Calculated properties

We ran PBEsol+DMFT on PdFeOTe (P4/nmm) (-1.5% uniaxial strain along [110]) and found that its largest lasting moment of a d shell in the paramagnet is 3.078 μB and its largest instantaneous moment of a d shell is 3.227 μB. When tetragonal perovskite BaO3Ti ((110) in-plane biaxial strain of -1.6%) is calculated with GGA-PBEsol (remark: without LO-TO splitting), the highest zone-center phonon frequency is 506 cm⁻¹. Experimentally, unstrained BaO3Ti (P4mm) has a highest zone-centre phonon of 515 cm⁻¹ (single crystal, Raman). We ran GGA-PBEsol on BeMgCd2Te4 (P-42m) (-1.6% biaxial strain in the (001) plane) and found that its volume is 30.2 Å³ per atom. When strontium lead titanium oxide (SrPbTi2O6) (Pmm2) is calculated with GGA-PBEsol (remark: without LO-TO splitting), the highest zone-center phonon frequency is 718 cm⁻¹. When Bi3Cd2SbSi2 (C2) is calculated with r²SCAN, the shear modulus (Hill average) is 19.53 GPa, the Young's modulus (Hill average) is 50.82 GPa, the Poisson's ratio (Hill average) is 0.301, the longitudinal speed of sound in a polycrystal is 3.244 km/s, the transverse speed of sound in a polycrystal is 1.729 km/s and the elastic Debye temperature is 179.8 K. When zirconium sulfide (ZrS2) (Pca2_1) is calculated with AM05, the theoretical band gap is 0.86 eV. Measurements on ZrS2 (phase not stated) find a band gap of 1.7 eV (bulk). We ran r²SCAN on CNNbTi (R-3m) and found that its resistivity from phonons at 300 K (in the basal plane) is 25.00 μΩ cm, its resistivity from phonons at 300 K (along c) is 57.24 μΩ cm, its electron-phonon coupling constant λ is 0.780 and its electrons' mean free path at 300 K is 4.089 nm. When cadmium mercury zinc telluride (CdHgZn2Te4) (P3m1) is calculated with r²SCAN, the theoretical band gap is 0.70 eV. We ran HLE16 on GaAl4As5 (I-4m2) and found that its hole mass (harmonic mean over directions) is 0.257 m_e. We ran r²SCAN on Na5InO4 (C2/m) and found that its mean electron effective mass is 0.37 electron masses. We ran PET-OMAD-S (machine-learned potential) on AsCaPSi (I2_12_12_1) and found that its volume is 22.3 Å³ per atom. When intermetallic ScZrRuIr (F-43m) is calculated with r²SCAN+rVV10, the volume is 16.8 Å³ per atom. We ran SG4 on magnesium iridium rhodium silicide (Mg3Ir2RhSi3) (P-62m) and found that its density of states within about 0.2 eV of the Fermi level is 0.436 states/eV per atom. When intermetallic Ti6HfAl (P-6m2) ((0001) in-plane biaxial strain of +1%) is calculated with HSE, the volume is 17.9 Å³ per atom. When cesium magnesium titanium telluride (Cs2MgTiTe4) (I-42m) is calculated with GGA-PBEsol (remark: without LO-TO splitting), the highest zone-center phonon frequency is 286 cm⁻¹. When MnP-type PtGe (Pnma) (+0.75% biaxial strain in the (100) plane) is calculated with GGA-PBEsol, the density of states within about 0.2 eV of the Fermi level is 0.260 states/eV per atom, the energy relative to the unstrained cell is 1.170 meV/atom and the mean in-plane stress, positive in tension is 1.550 GPa. We ran r²SCAN+rVV10 on nickel platinum boride (Ni2PtB3) (C2/m) and found that its density of states within about 0.4 eV of the Fermi level is 0.231 states/eV per atom and its energy of mixing from PtB and NiB in the R-3m structure is -13.93 meV/atom. When SrCdH2O2F2 (Pm) (on the lattice of CaCdH2O2F2) is calculated with r²SCAN+D3(BJ)-ATM, the lowest optical phonon at the zone centre (negative if imaginary) is 43.50 cm⁻¹, the mean electronic relative permittivity is 2.623 and the long-wavelength refractive index (mean over directions) is 1.619. When tetragonal NbO4Y ((001) in-plane biaxial strain of +0.8%) is calculated with r²SCAN, the lowest optical phonon at the zone centre (negative if imaginary) is 114.0 cm⁻¹, the mean electronic relative permittivity is 4.406, the long-wavelength refractive index (mean over directions) is 2.099 and the birefringence (extraordinary less ordinary index) is -0.072. We ran r²SCAN on Ag2GeHgSTe3 (Cm) and found that its density is 6.295 g/cm³, its mean distance to the nearest neighbour is 2.517 Å, its lattice constant a is 8.915 Å, its lattice constant b is 8.808 Å, its lattice constant c is 7.468 Å and its β of the conventional cell is 125.6 °. When AsGaO4 (I-4) is calculated with HSEsol, the theoretical smallest direct gap is 5.724 eV. We ran HSE on strontium calcium nickel carbide (SrCaNi2C2) (Fmmm) and found that its theoretical band gap is 0.00 eV. When hafnium manganese phosphide (HfMn3P2) (I4mm) (in the HfTi3P2 lattice) is calculated with PBEsol+SOC, the density of states within about 0.2 eV of the Fermi level is 0.634 states/eV per atom, the largest spin moment on one atom is 3.416 μB and the largest orbital moment on one atom, in size is 0.031 μB. When barium calcium silver silicide (BaCaAg4Si4) (Cmmm) is calculated with DFT-LDA, the theoretical band gap is 0.00 eV.